DFT results

1. ordered Mg0.2Zn0.8Se0.2Te0.8 (Imm2), uniaxial strain ε = -2.4% along [001]: M06-SX computed smallest direct gap 2.381 eV
2. RuNa2O2Cl4 (I4/mmm): MACE-MPA-0 (machine-learned potential) min. optical phonon freq. at Γ (imag. as negative) -67.55 1/cm
3. bismuth oxyselenide (I4/mmm), P = 5 GPa: r2SCAN min. optical phonon freq. at Γ (imag. as negative) 65.03 1/cm, average lattice thermal conductivity at 300 K 4.014 W/(m·K), in-plane (⊥ c) lattice thermal conductivity at 300 K 4.796 W/(m·K), lattice thermal conductivity parallel to c (300 K) 2.451 W/(m·K), direction-averaged lattice contribution to the thermal conductivity at 300 K with every element isotopically pure 4.058 W/(m·K) [measured: Bi2O2Se (I4/mmm) at ambient pressure: thermal conductivity = 1 W/(m K) (polycrystal, 295 K, measured total); Bi2O2Se (I4/mmm) at ambient pressure: thermal conductivity = 1.74 W/(m K) (single crystal, in the basal plane, 300 K, frequency-domain thermoreflectance), thermal conductivity = 0.92 W/(m K) (single crystal, along c, 300 K, frequency-domain thermoreflectance)]
4. Ta3NbRh4In2 (Amm2): HSE06 atomic volume 16.8 Å3/atom
5. antifluorite Rb2Te (Fm-3m): HSE06 computed smallest direct gap 2.853 eV
6. KSeO2Cl (P21/m): LDA (remark: doubtful) electron effective mass 0.48 mₑ
7. 3C-aluminum nitride, +2.25% shear deformation between [110] and [001]: HSE06 computed smallest direct gap 5.465 eV [measured: AlN (F-43m): smallest direct gap = 5.93 eV (film, spectroscopic ellipsometry)]
8. Ge5Si2C (P3m1), +1.5% strain along [11-20], no Poisson relaxation: r2SCAN average nearest-neighbor distance 2.235 Å, shortest Ge nearest-neighbour distance 2.260 Å, maximum first-shell Ge–neighbour separation r_max 2.469 Å
9. SnHgZn2S4 (Pmm2): r2SCAN ρ_calc 6.178 g/cm^3, average nearest-neighbor distance 2.552 Å, lattice parameter along the a axis 3.731 Å, unit-cell edge length b 5.377 Å, cell length c 7.748 Å, mean interatomic distance between zinc and its 6 nearest neighbouring atoms 2.591 Å
10. IrNbHf2O8 (Cmm2): PBEsol atomic volume 11.9 Å3/atom
11. Cd2HgZn3Te6 (P3m1): optB86b-vdW atomic volume 32.0 Å3/atom
12. rhombohedral bismuth(III) telluride (R-3m), uniaxial strain ε = -1.2% along [1-100]: rVV10 strain energy Es 0.720 meV/atom, uniaxial normal stress (compression negative) -0.528 GPa
13. γ-H4NBr, uniaxial strain ε = -0.75% along [100]: PBEsol+D3 computed smallest direct gap 4.791 eV
14. 2H-WSe2 (P63/mmc): r2SCAN+rVV10 atomic volume 20.7 Å3/atom [measured: volume = 20.15 Å³/atom (diffraction)]
15. Al7Cu (C2/m): WC computed bandgap 0.00 eV
16. Zn2Co3Hf (P4/mmm): HSE06 (remark: doubtful: the cell isn't fully relaxed) computed bandgap 0.00 eV